First-principles data

Formula; Space group; Case; Functional; Remark; Result; lab value
Pt2AgB; #160; -; PET-MAD-S 1.6 (machine-learned potential); -; lowest ω_opt(Γ) (< 0 if imaginary) 54.78 cm^-1; -
BaSiO3; P212121; (001) surface, 18.7 Å film; SCAN+rVV10; -; calculated minimum direct band gap 4.708 eV; -
NaAgN2O4; Fdd2; -; HSE06 hybrid DFT; doubtful: it relaxed to a cell whose proportions differ from the given one's by over 8%; volume 14.9 Å³/atom; volume = 14.39 Å³/atom (diffraction)
Ga2Al2PAs3; #42; neutral V_{Al} defect, simulation box of 40 atoms; rev-vdW-DF2; -; "calculated largest energy gap near the Fermi level 0.949 eV; calculated energy separation between the highest filled and lowest empty states 0.000 eV"; -
PbSnMgSe3; #5; -; r2SCAN meta-GGA; -; volume 26.0 Å³/atom; -
Li2TiN2; P-3m1; (11-20) surface, 6.1 Å film; r2SCAN meta-GGA; -; valence band maximum below the vacuum level 3.90 eV; -
EuSeO3Cl; #62; neutral Se_{Cl} defect, simulation box of 24 atoms; HSE06 hybrid DFT; -; "density of states within about 0.4 eV of the Fermi energy 0.008 states/eV per atom; total spin moment per cell 23 Bohr magnetons; maximum local spin moment 5.965 Bohr magnetons"; -
InGa4AsSb4; Cm; neutral Ga vacancy (site 4 of 4), 30-atom cell, from the pure elements; DFT (PBEsol); doubtful; ΔEf 1.92 eV; -